SrNi2P4 (No. 70) | DFT-r2SCAN | bulk modulus B_0: 110 GPa
SrNiGe2 (No. 63) | DFT-r2SCAN | bulk modulus B_0: 77 GPa
α-strontium phosphate | DFT-r2SCAN | bulk modulus B_0: 96 GPa; vs measured: bulk modulus 89.5 GPa (powder, room-temperature synchrotron XRD in multianvil press to 20 GPa)
Mg2GaSbN4 (Pmn21) | DFT-r2SCAN | bulk modulus B_0: 143 GPa
Na5Ca2Al(PO4)4 (No. 9) | DFT-r2SCAN | bulk modulus B_0: 58 GPa
Ag2HgSnSeS3 (Cm) | DFT-r2SCAN | bulk modulus B_0: 53 GPa
P2Br4 (P-1) | r²SCAN+D4 | bulk modulus B_0: 8 GPa
InSiSe3 (No. 162) | DFT-r2SCAN | bulk modulus B_0: 23 GPa
CsLiSO3·2H2O (No. 8) | r²SCAN+rVV10 | bulk modulus B_0: 29 GPa
Ti5Mn7 (No. 164) | DFT-r2SCAN | bulk modulus B_0: 63 GPa
Er2Fe3Ga (No. 166) | DFT-r2SCAN | bulk modulus B_0: 94 GPa
CsK2Cu3As2 (No. 166) | DFT-r2SCAN | bulk modulus B_0: 26 GPa
C2ONSF (No. 29) | r²SCAN+D4 | bulk modulus B_0: 9 GPa
RbSrBO3 (No. 198) | DFT-r2SCAN | bulk modulus B_0: 34 GPa
LaNi2Al3 (No. 191) | DFT-r2SCAN | bulk modulus B_0: 111 GPa
TiGeSi (No. 43) | DFT-PBEsol | bulk modulus B_0: 139 GPa
cadmium manganite (No. 141) | DFT-r2SCAN | bulk modulus B_0: 130 GPa
W3Re (No. 225) | DFT-r2SCAN | bulk modulus B_0: 338 GPa
Ho5Ni2Bi (No. 140) | DFT-r2SCAN | bulk modulus B_0: 65 GPa
Th2N2Te (I4/mmm) | DFT-r2SCAN | bulk modulus B_0: 84 GPa
L12 Mn3Sb (Pm-3m) | DFT-r2SCAN | bulk modulus B_0: 71 GPa
Ba2V3O9 (No. 4) | r²SCAN+U | bulk modulus B_0: 54 GPa
antimony pentoxide (No. 15) | r²SCAN+rVV10 | bulk modulus B_0: 159 GPa
Tl2VF6 (No. 139) | DFT-r2SCAN | bulk modulus B_0: 24 GPa
FeNiP (No. 189) | DFT-r2SCAN | bulk modulus B_0: 170 GPa
CdInAsS (R3m) | r²SCAN+rVV10 | bulk modulus B_0: 61 GPa
Ni5In (No. 191) | DFT-r2SCAN | bulk modulus B_0: 171 GPa
Sr3Ga2O6 (No. 205), ISPIN = 1 | DFT-r2SCAN | bulk modulus B_0: 88 GPa
Ag2GeTeS2 (No. 36) | DFT-r2SCAN | bulk modulus B_0: 52 GPa
Ba6N3H2Br (No. 12) | DFT-r2SCAN | bulk modulus B_0: 37 GPa
inverse trirutile Cr2WO6 (No. 136) | r²SCAN+U | bulk modulus B_0: 233 GPa
Ti3O5 (C2/m) | DFT-r2SCAN | bulk modulus B_0: 181 GPa